Calculated properties

crystal & symmetry & case & theory & remark & result & measured \\
\hline
orthorhombic W-Pt compound WPt₅ & Cmmm, No. 65 & - & HSE06 & - & density of states within about 0.4 eV of the Fermi energy 0.630 states/eV per atom & - \\
monoclinic La₃Co₂Ge₄ (lanthanum cobalt germanide) & C2/m, No. 12 & Si dopant on a Ge site (Si_{Ge}) (3-fold site), 1 of 12 replaced & r²SCAN & - & lattice parameter a 11.58 Å; unit-cell edge length b 4.184 Å; lattice parameter c 8.256 Å; mean dopant-site bond length (CN = 3) 2.262 Å; relative change in mean atomic volume -0.441 % & - \\
orthorhombic BeCdSe₂ (beryllium cadmium selenide) & Pmn2₁, No. 31 & (100)-oriented surface, film 7.8 angstroms in thickness & mTASK & - & ionization potential 6.21 eV & - \\
tetragonal Pt-Cu compound PtCu & I4₁/amd, No. 141 & neutral Cu vacancy defect (Vac_{Cu}), 32-atom simulation cell, Pt-rich chemical potentials & PBEsol & - & formation energy E_f 1.31 eV & - \\
tetragonal Sr-Cu compound Sr₂Cu & I4/mmm, No. 139 & - & r2SCAN+D3(BJ) & - & density of states within about 0.2 eV of the Fermi energy 0.949 states/eV per atom; mean carrier speed at the Fermi energy 4.053 10⁵ m/s & - \\
tetragonal Ir-Sn compound IrSn₄ & P4/nbm, No. 125 & (100)-oriented surface, film 6.3 angstroms in thickness & r²SCAN & doubtful & E_surf 0.59 J/m2 & - \\
β-bismuth tantalate & - & Pd dopant on a Ta site (Pd_{Ta}) (site 1 of 2), 1 of 4 replaced & PBEsol & doubtful: the moment doesn't fit the electron count, so bands are partly filled on this k-mesh & net spin magnetic moment per cell 0.613 Bohr magnetons; largest atomic spin magnetic moment 0.122 Bohr magnetons & - \\
monoclinic MgSc₂TaN₄ (magnesium scandium tantalum nitride) & P2/m, No. 10 & neutral N vacancy defect (Vac_{N}) (next to 2 Mg, 3 Sc and 1 Ta), pure-element reservoirs, 32-atom supercell & PET-OMAD-S (machine-learned potential) & - & formation energy E_f 3.83 eV & - \\
Pd2Sn3 & P63/mmc & - & PET-OMat-S (machine-learned potential) & - & bulk modulus 83 GPa & - \\
monoclinic Hf₂TiSe₆ (hafnium titanium selenide) & C2/m, No. 12 & - & MS-B86bl & doubtful: it includes the strain energy of another functional's geometry & heat of formation -1.23 eV/atom & - \\
TiGe₂ (titanium digermanide) & - & (0001) slab, roughly 11 Å in thickness, outermost Ti sites occupied by Ta & HSE06 & - & density of states within about 0.2 eV of the Fermi energy 0.543 states/eV per atom & - \\
orthorhombic TlF (thallous fluoride) & Pmmn, No. 59 & (010)-oriented surface, film 4.4 angstroms in thickness & r²SCAN & - & CBM depth below vacuum 2.35 eV & - \\
Ga3P2As & C2/m & (100) surface, 11.8 Å film & HISS+SOC & - & theoretical direct gap Eg,dir 1.647 eV & - \\
tetragonal Sc₅As₄Se & I4/m, No. 87 & (110)-oriented surface, film 6.0 angstroms in thickness & PBEsol & - & E_vac − EF 3.91 eV & - \\
rhombohedral LaYBiTe (lanthanum yttrium bismuth telluride) & R3m, No. 160 & neutral antisite Bi on the Y sublattice (Bi_{Y}), pure-element reservoirs, 52-atom supercell & PBEsol & - & formation energy E_f 2.88 eV & - \\
monoclinic Zn₃GaAlN₄ (zinc gallium aluminum nitride) & Cc, No. 9 & neutral antisite Zn on the Ga sublattice (Zn_{Ga}), pure-element reservoirs, 36-atom supercell & SevenNet-l3i5+D3(BJ) (machine-learned potential) & - & formation energy E_f 1.77 eV & - \\
SnSe & Cc & - & r2SCAN+rVV10 & - & crystallographic density Dx 6.032 g/cc; nearest-neighbor distance averaged over all atoms 2.731 Å; mean interatomic distance between selenium and its 3 nearest neighbouring atoms 2.779 Å & SnSe (Pnma): density 6.179 g/cm³ \\
monoclinic MnSn₂O₂Cl₂ & C2/m, No. 12 & free-standing 2D crystal, number of layers: 1 & HSEsol & not the ground state & CBM depth below vacuum 3.26 eV & - \\
hexagonal U-Pt-Al compound UPtAl & P-62m, No. 189 & (10-10)-oriented surface, film 5.9 angstroms in thickness & MACE-MPA-0 (machine-learned potential) & - & E_surf 1.55 J/m2 & - \\
orthorhombic LaCo₂Pt₂Si (lanthanum cobalt platinum silicide) & Cmmm, No. 65 & - & r²SCAN & doubtful & reflectivity R(λ = 589 nm) 60.86 %; index of refraction n for 589 nm light 2.814; imaginary part of the refractive index at 589 nm 3.770; index of refraction n for 193 nm light 1.632; imaginary part of the refractive index at 193 nm 1.637 & - \\
monoclinic ScAs₃S₆ & P2₁/m, No. 11 & Si dopant on an As site (Si_{As}) (site 3 of 3), 1 of 12 replaced & r2SCAN+D3(BJ)-ATM & - & substitution energy E_sub -0.21 eV & - \\
monoclinic ZnGa₄GeN₆ & Cm, No. 8 & Sn dopant on a Ga site (Sn_{Ga}) (site 1 of 2), 1 of 12 replaced & LDA & doubtful: it includes the strain energy of another functional's geometry & substitution energy E_sub 2.99 eV & - \\
tetragonal Sr₂BiF₂ (strontium bismuth fluoride) & I4/mmm, No. 139 & neutral Sr vacancy defect (Vac_{Sr}), pure-element reservoirs, 25-atom supercell & MACE-MPA-0 (machine-learned potential) & - & formation energy E_f 2.94 eV & - \\
monoclinic Ca-Mn-Bi compound CaMn₂Bi₂ & P2₁/m, No. 11 & - & HSE06 & not the ground state & density of states within about 0.4 eV of the Fermi energy 0.206 states/eV per atom; spin polarization near the Fermi level -35.80 %; largest atomic spin magnetic moment 4.715 Bohr magnetons & CaMn2Bi2 (trigonal CaAl2Si2-type, P-3m1): ordered moment 3.85 μB (for Mn, neutron diffraction) \\